First-principles data

Within GGA-PBEsol, Sc$_{2}$O$_{2}$Se in I4/mmm (under an applied pressure of 3 GPa) is found to have an a of 3.562 Å, a c lattice constant of 11.10 Å, a mass density of 4.737 g cm⁻³, a ⟨d$_{NN}$⟩ of 2.256 Å, a shortest Sc nearest-neighbour distance of 2.052 Å and a longest Sc–neighbour distance in the first coordination sphere of 2.052 Å.
SnO$_{2}$ in P4$_{2}$/nmc was studied in r²SCAN, where its E$_{f}$ equals -1.69 eV atom⁻¹. In the lab, SnO2 (tetragonal, P42/mnm) shows a formation enthalpy of -577.6 kJ/mol (298.15 K).
Within rev-vdW-DF2, K$_{2}$CuPCl$_{6}$ in Fm$\bar{3}$m is found to have an isotropic shear modulus μ (Hill approximation) of 16.15 GPa, a Hill-averaged Young's modulus of 42.49 GPa, an elastic modulus C$_{11}$ of 58.01 GPa, an elastic modulus C$_{12}$ of 28.57 GPa, an elastic modulus C$_{44}$ of 17.18 GPa and an isotropic Poisson ratio (VRH) of 0.316.
Ba$_{2}$TiNbS$_{6}$ in P$\bar{3}$m1 was studied in MACE-MPA-0 (machine-learned potential), where its E$_{f}$ equals -1.56 eV atom⁻¹.
Mg5CuO6 in Cmmm was studied in MACE-MPA-0 (machine-learned potential), where its wavenumber of the lowest-lying optical phonon at the Brillouin zone centre (negative if imaginary) equals 168.4 cm-1.
TaPbGe$_{2}$ in P$\bar{4}$m2 was studied in PET-OMAD-S (machine-learned potential), where its wavenumber of the lowest-lying optical phonon at the Brillouin zone centre (negative if imaginary) equals 14.16 cm-1.
CsCl-type ZnPd was studied in SevenNet-l3i5 (machine-learned potential), where its V/N equals 14.5 Å³ per atom. Experiment gives ZnPd (P4/mmm) a volume of 14.06 Å³/atom (diffraction).
FeRhNi$_{2}$ in P3m1 was studied in GGA-PBEsol (remark: doubtful: it includes the strain energy of another functional's geometry), where its E$_{f}$ equals 0.09 eV atom⁻¹.
Zn2HfSnO6 in R3 (+1% uniaxial strain along [11-20]) was studied in LDA, where its theoretical energy band gap equals 2.62 eV.
Within HSE06@PBE, cubic double perovskite Ba$_{2}$CaMoO$_{6}$ ((001) in-plane biaxial strain of +1.5%) is found to have a theoretical E$_{g}$^dir of 3.895 eV.
Within GGA-PBE, Lu$_{2}$YAl$_{3}$O$_{9}$ in Cmmm is found to have a hole effective mass (harmonic mean over directions) of 0.756 m_0.
MnZrO3 in R3c was studied in r²SCAN, where its largest local magnetic moment (spin contribution) equals 4.500 Bohr magnetons.